Na2SnTeO6 (space group P-31c) by HSE06 hybrid DFT => computed bandgap energy 4.28 eV
Ta in Cu at 580 °C and −0.3 GPa by VASP (PBE) (remark: positive pressure is hydrostatic tension) => vacancy–solute binding energy 0.0778 eV, solute relaxation volume 8.42 Å^3, ν_0 3.97 THz, log₁₀[D_solute/(cm² s⁻¹)] -12.53
tetragonal UCoBi2 (space group P4/nmm) by r2SCAN meta-GGA => ρ_calc 12.23 g/cm3, atomization energy per atom 3.85 eV atom⁻¹, electronic density of states at the Fermi level N(E_F) 0.83 per eV per atom
sulvanite-type copper tantalum telluride by r2SCAN+D4 => ΔH_f -0.30 eV atom⁻¹
orthorhombic MgPoO3 (space group Pnma) by HSE06 hybrid DFT => computed bandgap energy 4.22 eV
tetragonal ScRu4B4 (space group I4_1/acd) by r2SCAN meta-GGA => ΔH_f -0.50 eV atom⁻¹
LiInMo2O8 (space group C2/c) by DFT (PBEsol) => mean atomic volume 11.4 Å^3/atom; vs experimental value: volume = 11.33 Å³/atom (diffraction)
rock-salt thorium monoarsenide by DFT (PBE) => ρ_calc 9.39 g/cm3, E_hull (compound itself excluded from the hull) -197 meV atom⁻¹, atomization energy per atom 6.02 eV atom⁻¹, electronic density of states at the Fermi level N(E_F) 0.70 per eV per atom
Ge, doped with 10^19.92 cm⁻³ Ga and 10^20 cm⁻³ Sn, grown at 900 °C with 10^−6 bar of hydrogen by our DFT code (r2SCAN) (remark: an upper limit) => log10(compensating charge concentration [cm^-3]) 12
monoclinic Sr8Mn8O21 (space group P2/m) by r2SCANh => computed bandgap energy 1.94 eV
matlockite-type samarium oxychloride by r2SCAN meta-GGA (remark: 4f levels left out) => computed E_g^dir 5.33 eV
tetragonal AcPdGe3 (space group I4mm) by r2SCAN meta-GGA => magnetic moment 0.00 μB per atom
monoclinic Tl3SbO4 (space group P2/c) by r2SCAN+rVV10 => ρ_calc 9.14 g/cm3, E_hull (compound itself excluded from the hull) 91 meV atom⁻¹, atomization energy per atom 3.75 eV atom⁻¹
triclinic Er4VHO3(C2O4)2(HPO3)3·8H2O (space group P1) by r2SCAN meta-GGA => ΔH_f -1.79 eV atom⁻¹
cubic lithium barium hydride (space group Pm-3m) by r2SCAN+rVV10 => ΔH_f -0.65 eV atom⁻¹
tetragonal Ce3Ni2B2N3 (space group I4/mmm) by r2SCAN+rVV10 => magnetic moment 0.19 μB per atom
rhombohedral ordered Sr0.2Ca0.8O (space group R-3m) by an optimally tuned hybrid with spin-orbit coupling => computed bandgap energy 6.06 eV
trigonal BaCd2P2(10-12) surface (space group P-3m1) by r2SCAN+rVV10 => specific surface energy 0.76 J m⁻²
orthorhombic CuAlSeS (space group I2_12_12_1) by HSE06 hybrid DFT => computed E_g^dir 2.66 eV
Si host + 1 Li + 1 H − 1 Si (q = −2, config. 526931) by r2SCAN meta-GGA => ΔE vs. initial structure -0.44 eV
tetragonal KAg2TaS4 (space group I-42m) by HSE06 hybrid DFT => computed bandgap energy 2.84 eV
tetragonal LaRhGe3 (space group I4mm) by r2SCAN meta-GGA => ρ_calc 7.68 g/cm3, E_hull (compound itself excluded from the hull) -55 meV atom⁻¹, atomization energy per atom 5.00 eV atom⁻¹, electronic density of states at the Fermi level N(E_F) 0.32 per eV per atom
rhombohedral TiNb2Ru5Ge2 (space group R-3m) by r2SCAN meta-GGA => magnetic moment 0.07 μB per atom
orthorhombic YZr4Bi (space group Cmcm) by r2SCAN meta-GGA => ΔH_f -0.35 eV atom⁻¹
ε-tricopper antimonide(001) surface by learned potential, on a structure that it relaxed and DFT didn't => C adsorption energy from a machine-learned potential (structure relaxed with the same potential) 3.98 eV, MLIP adsorption energy of CO (MLIP-relaxed structure) -0.42 eV, difference in adsorption energies (C minus CO) from geometry optimisation with a machine-learned force field 4.40 eV
ScTcSi (space group Pnma), (101) surface by PET-MAD, on structures that it relaxed and DFT didn't (remark: on (101), nearest to Tc) => MLIP activation barrier E_a for dissociation of adsorbed N2 at MLIP-optimized geometries 1.23 eV, dissociative adsorption energy of N2 with fragments on neighboring sites, relaxed and evaluated with a machine-learned potential -4.17 eV
O on a fourfold site next to Ti and Mg in Y2O3 at a relative chemical potential Δμ(O) of −4 eV by our DFT code (r2SCAN, Freysoldt) (remark: Fermi level 2 eV below the conduction edge) => formation energy (E_form) 1.17 eV
cubic IrGa(210) surface (space group P2_13) by r2SCAN meta-GGA => work function φ 4.90 eV
tetragonal PrTiGe(001) surface (space group P4/nmm) by r2SCAN meta-GGA => specific surface energy 0.54 J m⁻²
Ir on GaP(110) by our DFT code (PBE) => electron injection barrier 1.43 eV, log10 DOS at mid-gap 14.53 per eV and cm², W_sep 5.07 J m⁻²
GaSb, doped with 10^17.9 cm⁻³ Mg, grown at 700 °C with anion share 0.5 by VASP (PBEsol with hybrid band edges) => log10 of the free hole concentration p in cm⁻³ 18.57, acceptor ionization energy 0.0102 eV, solute supersaturation Δμ -0.441 eV
orthorhombic NiAsP (space group Pmn2_1) by r2SCAN meta-GGA => magnetic moment 0.00 μB per atom